Relaxed structures from a DFT study of Mo on Sc's site in Sc2O3 (Ia-3)

They can include metastable forms and reference structures, such as a clean host or a free molecule. Learned potentials proposed many of the starting structures, and made any amorphous part.

A periodic cell (MoO48Sc31, charge -3), relaxed in HSE06 with forces of up to 0.12 eV/Å left:
80
Lattice="0 0 -9.8336 0 9.8336 0 9.8336 0 0" pbc="T T T"
Sc 2.352 2.736 -9.754
Sc 2.362 7.809 -9.767
Mo 0.295 0.057 -9.618
O 3.667 1.366 -8.976
O 6.289 3.631 -8.908
O 1.35 6.181 -8.924
O 8.422 8.517 -8.853
O 6.218 0.929 -8.463
O 8.765 1.495 -8.512
O 0.891 3.611 -8.529
O 8.489 5.812 -8.484
O 5.836 6.317 -8.544
O 4.015 8.511 -8.55
O 3.608 3.99 -8.427
O 1.37 8.621 -8.098
Sc 4.936 2.459 -7.755
Sc 9.766 7.354 -7.71
Sc 2.702 0.134 -7.544
Sc 7.772 0.011 -7.426
Sc 2.076 4.929 -7.391
Sc 7.008 4.905 -7.385
Sc 0.097 2.333 -7.112
Sc 4.891 7.431 -7.027
O 8.526 3.986 -6.306
O 3.613 5.865 -6.315
O 6.212 8.908 -6.311
O 1.321 0.911 -6.204
O 3.969 1.42 -6.237
O 5.855 3.535 -6.21
O 0.914 6.258 -6.2
O 8.859 8.418 -6.174
O 1.405 3.604 -5.87
O 6.287 6.216 -5.863
O 8.477 1.283 -5.848
O 3.558 8.528 -5.822
Sc 4.896 0.004 -4.952
Sc 2.451 2.086 -4.904
Sc 7.402 2.808 -4.942
Sc 4.904 4.923 -4.923
Sc 9.83 4.877 -4.937
Sc 2.447 7.029 -4.947
Sc 7.356 7.73 -4.915
Sc 0.003 9.816 -4.915
O 6.312 1.3 -3.992
O 3.525 3.633 -3.976
O 8.433 6.191 -3.99
O 1.368 8.514 -4.007
O 0.91 1.371 -3.638
O 8.886 3.518 -3.63
O 3.969 6.307 -3.631
O 5.85 8.455 -3.631
O 3.626 0.943 -3.55
O 6.202 3.981 -3.544
O 1.289 5.838 -3.537
O 8.536 8.872 -3.521
Sc 4.901 2.457 -2.814
Sc 0.01 7.368 -2.812
Sc 7.056 0.012 -2.454
Sc 7.716 4.917 -2.47
Sc 2.805 4.92 -2.423
Sc 2.089 9.799 -2.416
Sc 0.003 2.42 -2.093
Sc 4.897 7.382 -2.103
O 8.561 0.968 -1.403
O 1.274 4.003 -1.376
O 6.195 5.855 -1.394
O 3.66 8.901 -1.415
O 5.87 1.385 -1.329
O 3.984 3.544 -1.304
O 8.865 6.312 -1.31
O 0.979 8.386 -1.339
O 1.519 1.372 -1.12
O 8.424 3.639 -0.967
O 6.323 8.54 -0.964
O 3.521 6.223 -0.937
Sc 4.927 0.004 -0.02
Sc 7.398 2.096 -0.028
Sc 4.875 4.92 -0.005
Sc 9.82 4.928 -0.015
Sc 7.373 7.035 0

A periodic cell (MoO48Sc31, charge -2, net moment 1 μB), relaxed in DD-RSH-CAM with forces of up to 0.13 eV/Å left:
80
Lattice="0 0 -9.8336 0 9.8336 0 9.8336 0 0" pbc="T T T"
Sc 2.359 2.732 -9.753
Sc 2.44 7.724 -9.829
Mo 0.086 0.116 -9.692
O 3.614 1.297 -8.945
O 6.274 3.629 -8.911
O 1.372 6.194 -8.913
O 8.415 8.529 -8.859
O 3.998 8.461 -8.553
O 6.192 0.921 -8.469
O 8.697 1.554 -8.515
O 0.892 3.621 -8.536
O 8.52 5.854 -8.471
O 5.849 6.298 -8.546
O 3.602 3.96 -8.442
O 1.354 8.738 -8.356
Sc 4.923 2.445 -7.752
Sc 9.819 7.38 -7.726
Sc 2.749 0.07 -7.459
Sc 7.762 0.022 -7.42
Sc 2.09 4.916 -7.387
Sc 7.027 4.902 -7.386
Sc 0.106 2.326 -7.124
Sc 4.91 7.399 -7.03
O 8.524 3.999 -6.291
O 3.621 5.858 -6.307
O 6.221 8.895 -6.308
O 1.328 0.87 -6.197
O 3.974 1.395 -6.233
O 5.861 3.53 -6.225
O 0.94 6.277 -6.217
O 8.889 8.428 -6.192
O 8.489 1.283 -5.854
O 1.397 3.591 -5.882
O 6.296 6.209 -5.869
O 3.546 8.531 -5.855
Sc 2.455 2.082 -4.911
Sc 7.407 2.81 -4.948
Sc 4.917 4.912 -4.929
Sc 9.83 4.887 -4.945
Sc 2.457 7.022 -4.933
Sc 7.376 7.723 -4.927
Sc 4.913 9.83 -4.946
Sc 9.83 9.818 -4.908
O 6.308 1.295 -3.996
O 3.534 3.619 -3.981
O 8.457 6.205 -3.984
O 1.374 8.513 -3.975
O 3.624 0.933 -3.553
O 0.927 1.372 -3.627
O 8.895 3.53 -3.633
O 6.213 3.971 -3.552
O 3.973 6.291 -3.631
O 5.859 8.45 -3.635
O 1.3 5.844 -3.541
O 8.536 8.873 -3.522
Sc 4.905 2.451 -2.82
Sc 0.011 7.376 -2.796
Sc 7.039 0.005 -2.461
Sc 7.721 4.924 -2.477
Sc 2.808 4.895 -2.443
Sc 2.097 9.81 -2.447
Sc 0.005 2.443 -2.108
Sc 4.919 7.37 -2.12
O 8.524 1.005 -1.415
O 1.284 3.982 -1.374
O 6.202 5.856 -1.393
O 3.642 8.873 -1.402
O 5.839 1.362 -1.333
O 3.98 3.534 -1.308
O 8.875 6.314 -1.307
O 1.003 8.408 -1.296
O 1.469 1.326 -1.066
O 8.433 3.654 -0.974
O 3.532 6.204 -0.95
O 6.315 8.53 -0.967
Sc 7.361 2.127 -0.046
Sc 4.889 4.899 -0.009
Sc 9.823 4.929 -0.012
Sc 7.377 7.032 -0.002
Sc 4.929 9.822 -0.013

A periodic cell (MoO48Sc31, charge -3), relaxed in HSE06:
80
Lattice="0 0 -9.8336 0 9.8336 0 9.8336 0 0" pbc="T T T"
Sc 7.376 7.048 -9.826
Sc 2.399 7.774 -9.806
Sc 2.3 2.703 -9.714
Mo 0.233 0.193 -9.64
O 3.654 1.345 -8.973
O 6.279 3.634 -8.908
O 1.368 6.191 -8.919
O 8.432 8.543 -8.86
O 3.992 8.495 -8.553
O 6.197 0.915 -8.464
O 8.701 1.557 -8.493
O 0.868 3.644 -8.502
O 8.498 5.846 -8.465
O 5.837 6.317 -8.541
O 3.596 3.974 -8.424
O 1.339 8.677 -8.24
Sc 4.929 2.451 -7.759
Sc 9.787 7.374 -7.719
Sc 2.684 0.14 -7.558
Sc 7.766 0.018 -7.428
Sc 2.076 4.928 -7.385
Sc 7.014 4.904 -7.382
Sc 0.117 2.307 -7.132
Sc 4.889 7.422 -7.026
O 8.518 4.006 -6.286
O 3.618 5.855 -6.307
O 6.215 8.902 -6.319
O 1.327 0.877 -6.195
O 3.965 1.41 -6.244
O 5.856 3.528 -6.212
O 0.923 6.273 -6.199
O 8.87 8.417 -6.179
O 1.408 3.597 -5.864
O 6.288 6.213 -5.858
O 8.482 1.279 -5.843
O 3.559 8.51 -5.811
Sc 4.898 -0.001 -4.964
Sc 2.449 2.075 -4.909
Sc 7.414 2.807 -4.941
Sc 4.908 4.911 -4.924
Sc 9.832 4.873 -4.932
Sc 2.453 7.017 -4.932
Sc 7.367 7.726 -4.919
Sc 9.833 9.816 -4.906
O 6.314 1.294 -3.995
O 3.525 3.621 -3.978
O 8.442 6.197 -3.981
O 1.367 8.502 -3.992
O 3.633 0.927 -3.561
O 0.91 1.369 -3.647
O 8.898 3.517 -3.619
O 3.975 6.29 -3.62
O 5.855 8.446 -3.635
O 6.21 3.977 -3.543
O 1.292 5.838 -3.521
O 8.536 8.87 -3.514
Sc 4.901 2.452 -2.817
Sc 0.009 7.374 -2.793
Sc 7.047 0.011 -2.46
Sc 7.723 4.914 -2.463
Sc 2.109 9.79 -2.45
Sc 2.808 4.896 -2.415
Sc 0.023 2.407 -2.072
Sc 4.913 7.372 -2.108
O 8.548 0.974 -1.408
O 6.199 5.856 -1.39
O 3.658 8.878 -1.419
O 5.854 1.374 -1.332
O 4.009 3.555 -1.317
O 1.277 4 -1.35
O 8.867 6.323 -1.299
O 0.976 8.421 -1.3
O 1.585 1.358 -1.162
O 8.418 3.654 -0.959
O 6.323 8.539 -0.964
O 3.517 6.22 -0.931
Sc 4.93 0.002 -0.02
Sc 7.388 2.107 -0.04
Sc 4.873 4.905 -0.001
Sc 9.816 4.931 -0.004

A periodic cell (MoO48Sc31, charge -3), relaxed in DD-RSH-CAM with forces of up to 0.12 eV/Å left:
80
Lattice="0 0 -9.8336 0 9.8336 0 9.8336 0 0" pbc="T T T"
Sc 7.375 7.047 -9.821
Sc 2.418 7.754 -9.809
Sc 2.299 2.692 -9.712
Mo 0.224 0.2 -9.641
O 3.663 1.347 -8.976
O 6.273 3.631 -8.903
O 1.368 6.191 -8.922
O 8.412 8.529 -8.828
O 6.199 0.917 -8.47
O 8.685 1.553 -8.484
O 0.869 3.652 -8.503
O 8.497 5.846 -8.471
O 5.836 6.307 -8.535
O 3.99 8.498 -8.55
O 3.592 3.969 -8.429
O 1.35 8.665 -8.264
Sc 4.927 2.448 -7.759
Sc 9.788 7.377 -7.717
Sc 2.667 0.15 -7.568
Sc 7.754 0.02 -7.419
Sc 2.077 4.924 -7.387
Sc 7.016 4.904 -7.381
Sc 0.118 2.306 -7.142
Sc 4.889 7.42 -7.02
O 3.956 1.401 -6.251
O 8.514 4.004 -6.28
O 3.613 5.854 -6.299
O 6.216 8.9 -6.309
O 1.325 0.876 -6.192
O 5.857 3.532 -6.215
O 0.923 6.269 -6.205
O 8.87 8.424 -6.174
O 1.402 3.593 -5.871
O 6.283 6.216 -5.858
O 8.482 1.281 -5.84
O 3.572 8.497 -5.799
Sc 4.894 9.829 -4.961
Sc 2.446 2.075 -4.913
Sc 7.413 2.808 -4.94
Sc 4.909 4.911 -4.921
Sc 9.83 4.875 -4.937
Sc 2.453 7.017 -4.929
Sc 7.368 7.725 -4.915
Sc 9.831 9.819 -4.904
O 6.303 1.299 -3.994
O 3.531 3.615 -3.978
O 8.449 6.202 -3.976
O 1.359 8.501 -3.988
O 3.628 0.929 -3.567
O 0.91 1.365 -3.649
O 8.897 3.528 -3.618
O 3.973 6.284 -3.615
O 5.861 8.452 -3.63
O 6.213 3.974 -3.547
O 1.295 5.838 -3.53
O 8.535 8.867 -3.513
Sc 4.901 2.452 -2.814
Sc 0.012 7.373 -2.791
Sc 7.047 0.015 -2.461
Sc 7.721 4.918 -2.462
Sc 2.809 4.894 -2.416
Sc 2.115 9.793 -2.448
Sc 0.023 2.418 -2.087
Sc 4.918 7.373 -2.11
O 8.533 1.012 -1.428
O 6.203 5.859 -1.382
O 3.666 8.877 -1.412
O 5.854 1.366 -1.333
O 4.009 3.563 -1.322
O 1.278 4.003 -1.349
O 8.866 6.323 -1.3
O 1.015 8.402 -1.302
O 1.581 1.37 -1.18
O 8.426 3.661 -0.96
O 6.323 8.536 -0.966
O 3.528 6.223 -0.93
Sc 4.934 0 -0.016
Sc 7.39 2.113 -0.039
Sc 4.875 4.901 -0.002
Sc 9.821 4.933 -0.005
